* Zr2Ti2VN5 (R-3m, no. 166), under biaxial strain of -1.6% in the (0001) plane: LDA DOS within ~0.2 eV of E_F 0.429 states/eV per atom
* W2In2BC (Amm2, no. 38): revPBE DOS within ~0.2 eV of E_F 0.454 states/eV per atom
* VSnS4, two-dimensional structure, both in-plane lattice constants changed by -0.75%: PBEsol DOS within ~0.2 eV of E_F 0.437 states/eV per atom, spin polarisation in the vicinity of the Fermi level 45.64 %, maximum atom-resolved spin moment 0.670 μB, energy relative to the unstrained structure 1.413 meV per atom, avg. in-plane σ_2D (tension > 0) -0.688 N/m
* CaPd2As2 (I4/mmm, no. 139): PBE DOS within ~0.2 eV of E_F 0.384 states/eV per atom, directionally averaged bare plasma frequency 4.828 eV, unscreened plasma energy in the basal plane 4.236 eV, bare c-axis plasma frequency ω_p,c 5.834 eV, direction-averaged ρλ 14.59 10⁻¹⁶ Ω m², in-plane ρλ product 18.16 10⁻¹⁶ Ω m²
* Ag3Cu3Sn2 (Pmm2, no. 25): PBEsol DOS within ~0.2 eV of E_F 0.272 states/eV per atom
* Na2CuNbO4 (P-6m2, no. 187): PBE DOS within ~0.2 eV of E_F 0.203 states/eV per atom
* Ba2TiRuO6 (Fm-3m, no. 225): PBEsol (remark: doubtful: the cells may be in different spin or electronic states, so their differences needn't come from the stated change) DOS within ~0.2 eV of E_F 0.635 states/eV per atom
* PbSi3CGe3 (Pmm2, no. 25), biaxially strained by +2% in the (100) plane, cell otherwise fixed: revTPSS DOS within ~0.2 eV of E_F 0.200 states/eV per atom
* zincblende ferrous oxide: LDA (remark: not the ground state) DOS within ~0.2 eV of E_F 1.122 states/eV per atom, average band velocity magnitude at E_F 1.811 10⁵ m/s, spin polarisation in the vicinity of the Fermi level -62.45 %, maximum atom-resolved spin moment 3.092 μB; vs lab value: FeO (Fm-3m): ordered moment = 4.03 μB (for Fe, for the composition Fe₀.₉₉O, at 8 K, by neutron diffraction, on a powder)
* Si5C3Ge2 (I-4m2, no. 119), biaxially strained by +3% in the (001) plane, cell otherwise fixed: PBEsol DOS within ~0.2 eV of E_F 0.199 states/eV per atom, energy relative to the unstrained structure 20.55 meV per atom, mean in-plane normal stress in the tension-positive convention 7.191 GPa
* ZrReS4 (P-6m2, no. 187): r2SCAN+SOC DOS within ~0.2 eV of E_F 0.541 states/eV per atom
* Fe2CoNiB4 (Pm, no. 6): PBE DOS within ~0.2 eV of E_F 0.488 states/eV per atom, spin polarisation in the vicinity of the Fermi level -55.66 %, maximum atom-resolved spin moment 0.850 μB
* Sc2PtZn (Fm-3m, no. 225): LDA DOS within ~0.2 eV of E_F 0.581 states/eV per atom, average band velocity magnitude at E_F 4.244 10⁵ m/s
* YAlGe (Cmcm): WC DOS within ~0.2 eV of E_F 0.263 states/eV per atom
* RbLaCuO3 (Imm2), at 6 GPa: PBEsol DOS within ~0.2 eV of E_F 0.148 states/eV per atom
* antiperovskite Cu3PdN: rSCAN DOS within ~0.2 eV of E_F 0.094 states/eV per atom